Simulation summary

Cu₂Hf (#139), NM calculation | r2SCAN | volumetric mass density 11.40 g/cc | cohesive energy (E_coh) 4.84 eV per atom | Fermi-level density of states 0.467 per eV per atom
BaSrBiF7 (P212121), no spin | r2SCAN | calculated direct gap Eg^dir 5.69 eV
FeWB (#62) | r2SCAN | volumetric mass density 13.28 g/cc | formation energy ΔEcp relative to the most competing phases 11 meV/atom | cohesive energy (E_coh) 6.58 eV per atom | Fermi-level density of states 0.57 per eV per atom
Sc₂Cd₂O₅ (#74) | r2SCAN | volume 13.1 Å³/atom
beta-tin(II) sulfide (#63) | r2SCAN+rVV10 | formation energy from the elements -0.50 eV per atom; vs experiment: SnS (Pnma): formation enthalpy -100 kJ/mol
VGa₂CoTe₆ (#12) | r2SCAN+rVV10 | maximum atomic magnetic moment μ_max 2.39 μB | magnetization 0.00 T | magnitude of the spin polarisation of the Fermi-level density of states 0.00 % | lowest energy among non-FM spin configurations, referenced to FM -8.6 meV per magnetic atom
Ga₃TiSi₂ (#191) | r2SCAN | net magnetization 0.00 μB per atom
RuTiO₄ (#113) | r2SCAN+U | bulk modulus B 250 GPa
AgCsI₂ (#63), (131)-oriented surface | r2SCAN (remark: perhaps lowered by a distortion) | surface formation energy 0.20 J m⁻²
Rh₃ScO₆ (#148) | r2SCAN | net magnetization 0.00 μB per atom
beryllium silicon nitride (#8) | r2SCAN | bulk modulus B 230 GPa
TiAlSe₃ (#62) | r2SCAN+rVV10 | formation energy from the elements -1.15 eV per atom
RuBi₂O₆ (#8) | r2SCAN+rVV10 | maximum atomic magnetic moment μ_max 0.70 μB | magnetization 0.00 T | lowest energy among non-FM spin configurations, referenced to FM -105.2 meV per magnetic atom
NbSnSe₄ (#149) | r2SCAN+rVV10 | formation energy from the elements -0.70 eV per atom
Ga₄Pd₇Co (#6) | r2SCAN | bulk modulus B 163 GPa
NbHf₂O₆ (#194) | r2SCAN | volume 13.1 Å³/atom
YIrS3 (Pnma) | r2SCAN | shear modulus G 60 GPa | Young's modulus of elasticity 153 GPa
RuCaSb₂Te₆ (#12) | r2SCAN | calculated energy band gap 0.00 eV
In2GeTe (I-42d) | r2SCAN+rVV10 | formation energy from the elements -0.21 eV per atom
Cu3MnTc4O12 (Im-3) | r2SCAN+U+rVV10 | volumetric mass density 6.63 g/cc
Mg₅SiSb₂ (#119) | r2SCAN | net magnetization 0.00 μB per atom
V₃BaNS₄ (#59) | r2SCAN | formation energy from the elements -1.48 eV per atom
Y₂SrTe₄ (#63) | r2SCAN+rVV10 | volumetric mass density 5.39 g/cc | formation energy ΔEcp relative to the most competing phases 13 meV/atom | cohesive energy (E_coh) 4.73 eV per atom
PtCu₂Si (#63) | r2SCAN | formation energy from the elements -0.27 eV per atom